With PBE0, we obtain for HgZnSSe in R3m (-3% biaxial strain in the (0001) plane) a calculated smallest direct gap of 1.264 eV.
As measured, unstrained SnS (orthorhombic puckered-layer (Pmcn), Pnma) has a smallest direct gap of 1.28 eV (300 K, polarized reflection/transmission). Calculations on beta-SnS in Cmcm (+1.6% uniaxial strain along [010]) with rev-vdW-DF2 yield a calculated smallest direct gap of 0.675 eV.
With DFT-PBEsol, we obtain for SrCF in C2/m (-3% biaxial strain in the (001) plane) a calculated smallest direct gap of 3.683 eV.
Calculations on Sc2In3AlN6 (scandium indium aluminum nitride) in P3m1, trigonal with N12 yield a calculated smallest direct gap of 1.446 eV.
Experimentally, GaTe0.5Se0.5 (alloy, monoclinic, C2/m) has a band gap of 1.8 eV (nanostructure, photoluminescence). With DFT (LDA), we obtain for Ga2TeSe in P63mc a calculated smallest direct gap of 0.302 eV.
Calculations on Cs2CaZn2S4 (cesium calcium zinc sulfide) in C2/m, monoclinic (+1% uniaxial strain along [010]) with DFT-HSE06 yield a calculated smallest direct gap of 3.597 eV, a hole mass (harmonic mean over directions) of 0.863 m_e, an energy relative to the unstrained cell of 0.493 meV/atom and a uniaxial stress, positive in tension of 0.580 GPa.
Calculations on Tl2BaSe2O8 in R-3m, rhombohedral with MS0 yield a calculated smallest direct gap of 4.201 eV.
With DFT-HSE06, we obtain for PtPdGe2S6 in Cm, monoclinic (on the lattice of PdPtSi2S6) a calculated smallest direct gap of 2.273 eV.